{"compound": "SnSi4C3Ge2", "space_group": "P3m1", "system": "at 10 GPa", "method": "PBEsol", "V/N [Å³ per atom]": 14.1}
{"compound": "Ti2Pt2GeSi", "space_group": "Pmn21", "method": "PBE", "V/N [Å³ per atom]": 15.4}
{"compound": "Fe4 Pd1 Pt3", "space_group": "No. 65", "system": "+1% biaxial strain parallel to (010)", "method": "PBE", "V/N [Å³ per atom]": 14.1}
{"compound": "BC8 Si", "method": "PET-OMat-S (machine-learned potential)", "V/N [Å³ per atom]": 18.4, "expt.": "volume 18.26 Å³/atom (diffraction)"}
{"compound": "N6 Nb5 Ti1", "space_group": "No. 164", "method": "PBE", "V/N [Å³ per atom]": 10.6}
{"compound": "I4 Pb1 Sn1", "space_group": "No. 166", "method": "LDA", "V/N [Å³ per atom]": 38.7}
{"compound": "Ge1 N4 Si2", "space_group": "No. 6", "system": "under uniaxial strain of -3% in the [001] direction", "method": "PBE", "V/N [Å³ per atom]": 11.2}
{"compound": "Co1 Pt3 Si4", "space_group": "No. 6", "method": "PET-OMat-S (machine-learned potential)", "V/N [Å³ per atom]": 14.4}
{"compound": "Co1 Ir2 Si6", "space_group": "No. 164", "method": "SevenNet-l3i5 (machine-learned potential)", "V/N [Å³ per atom]": 14.6}
{"compound": "wurtzite ZnTe", "space_group": "No. 186", "system": "under 4 GPa", "method": "LDA", "V/N [Å³ per atom]": 25.1, "expt.": "ZnTe (P63mc) at ambient pressure: volume 27.59 Å³/atom (diffraction)"}
{"compound": "Al1 Ga1 P1 Sb1", "space_group": "No. 156", "method": "PET-MAD-S 1.6 (machine-learned potential)", "V/N [Å³ per atom]": 24.8}
{"compound": "Co2 Hf1 Si2", "space_group": "No. 139", "system": "under uniaxial strain of +2.4% in the [001] direction", "method": "WC", "V/N [Å³ per atom]": 13.2}